Calculated properties

W2CoB2 (tungsten cobalt boride) (space group #71) was studied in r2SCAN, where its mean atomic volume equals 10.2 Å³ per atom. Experiment gives W2CoB2 (Immm) a volume of 10.26 Å³/atom (diffraction).

Within r2SCAN, the (103) surface of TbNi2Si2 (space group I4/mmm) (no spin) is found to have an electron work function of 4.14 eV.

The (010) surface plane of TbMgNi intermetallic (space group #63) was studied in learned potential, on a structure that it relaxed and DFT didn't, where its MLIP adsorption energy of H (MLIP-relaxed structure, no DFT relaxation) equals -0.76 eV, its MLIP adsorption energy of CH3 at the MLIP-relaxed geometry, without DFT relaxation equals 0.27 eV and its H adsorption energy minus CH3 adsorption energy from a machine-learned potential (geometry optimised with that potential, not DFT) equals -1.04 eV.

SiC: 4H-SiC with 2 N and 1 Si added, structure be3692 was studied in PBEsol, where its E − E_initial equals -0.72 eV.